Simulation summary

[PET-OMAD-S (machine-learned potential)] Ni₃S₂ (space group R32): incompressibility = 143 GPa
[DFT (PBEsol)] ScAlN2 (space group P3m1), +1.6% biaxial strain in the (0001) plane: incompressibility = 139 GPa
[DFT (PBEsol)] Zn3HgTe4 (space group P-43m): incompressibility = 48 GPa
[PET-OMAD-S (machine-learned potential)] sulvanite-type Cu₃NbS₄: incompressibility = 43 GPa
[DFT (PBEsol)] AlB2-type NbB2 (space group P6/mmm), at 8 GPa: incompressibility = 335 GPa
[DFT (PBEsol)] GaBAsSb (space group R3m), +0.8% biaxial strain in the (0001) plane: incompressibility = 78 GPa
[DFT (PBEsol)] zinc-blende ZnS (space group F-43m), at 7.5 GPa: incompressibility = 112 GPa; vs measured: ZnS (zincblende, F-43m) at ambient pressure: bulk modulus 77 GPa
[DFT (PBEsol)] SnCu (space group P6₃/mmc), with the lattice vectors of AlCu: incompressibility = 341 GPa
[DFT (PBEsol)] MgZnSe₂ (space group P3m1), (0001) biaxial strain, ε = -1%: incompressibility = 58 GPa
[DFT (PBEsol)] rock-salt ZnO (space group Fm-3m): incompressibility = 187 GPa; vs measured: bulk modulus 202.5 GPa (powder, 300 K, high-pressure X-ray diffraction)
[DFT (PBEsol)] Ga₃P₂As (space group P3m1): incompressibility = 79 GPa
[PET-OMAD-S (machine-learned potential)] fluorite-type PtSn2 (space group Fm-3m): incompressibility = 93 GPa
[DFT-LDA] CsCl-type SiRu (space group Pm3̄m): incompressibility = 286 GPa
[DFT (PBEsol)] half-Heusler NbCoSb (space group F-43m): incompressibility = 175 GPa
[DFT (PBEsol)] AuAgIn (space group F4̄3m): incompressibility = 89 GPa
[DFT (PBEsol)] CuAl₃ (space group I4/mmm): incompressibility = 101 GPa
[DFT (PBEsol)] rock-salt LaP, pressure: 4 GPa: incompressibility = 93 GPa; vs measured: LaP (Fm-3m) at ambient pressure: bulk modulus 67 GPa
[DFT (PBEsol)] L10 TiAl, pressure: 4 GPa: incompressibility = 136 GPa; vs measured: TiAl (γ, P4/mmm) at ambient pressure: bulk modulus 111 GPa
[r2SCAN meta-GGA] RhCuAl₂ (space group P4/mmm): incompressibility = 169 GPa
[DFT (PBEsol)] Ru₃Mo (space group Pm3̄m): incompressibility = 327 GPa
[PET-OMAD-S (machine-learned potential)] cubic CoSe₂: incompressibility = 123 GPa
[DFT-LDA] Pb₂SnS₂Se (space group I4/mmm): incompressibility = 63 GPa
[PET-OMAD-S (machine-learned potential)] ZrHfNb₂N₄ (space group P6̄m2): incompressibility = 262 GPa
[DFT (PBEsol)] Rh (space group Fm-3m), at 15 GPa: incompressibility = 372 GPa; vs measured: Rh (fcc, Fm-3m) at ambient pressure: bulk modulus 270 GPa